DFT results

We ran GFN1-xTB (tight binding) on Ti5MoN6 (space group C2/m) (-1.2% [001] uniaxial strain) and found that its V/N is 9.1 Å^3/atom.
When NaCuSe (space group P4/nmm) (-1.2% [110] uniaxial strain) is calculated with DFT (PBEsol), the strain energy is 0.441 meV per atom.
We ran GFN1-xTB (tight binding) on Sn4Ge9Si3 (space group Cm) ((100) biaxial strain, ε = -2%) and found that its strain energy is 8.394 meV per atom and its mean biaxial stress (tension positive) is -2.694 GPa.
We ran DFT (PBE) on ScBa2Ni3O7 (space group Pmmm) (8 GPa) and found that its total magnetic moment per atom is 0.13 μB/atom.
We ran PET-OMAD-S (machine-learned potential) on Sr2Pt5Mg5 (space group Amm2) and found that its formation energy is -0.63 eV per atom.
When zirconium dioxide (ZrO2) (space group Pca21) is calculated with HSE06@PBE, the calculated Eg (direct) is 6.062 eV. Experimentally, ZrO2 (monoclinic, P21/c) has a smallest direct gap of 5.3 eV (electron energy loss spectroscopy).
We ran DFT (PBEsol) on rhodochrosite (MnCO3) (space group R-3c) and found that its maximum atom-resolved spin moment is 4.450 μB. When MnCO3 (R-3c) is measured, the ordered moment is 5 μB (calcite, for Mn).
When iron (Fe) (space group Fm-3m) is calculated with DFT (PBEsol), the crystal density is 9.384 g cm⁻³, the nearest-neighbor distance averaged over all atoms is 2.409 Å, the a-axis length is 3.406 Å and the average distance from the Fe site to its 12 nearest neighbors is 2.409 Å. In experiments on it, a = 3.59 Å (fcc, metastable fcc phase). In experiments on Fe (α (bcc), Im-3m), the density is 7.86 g/cm³.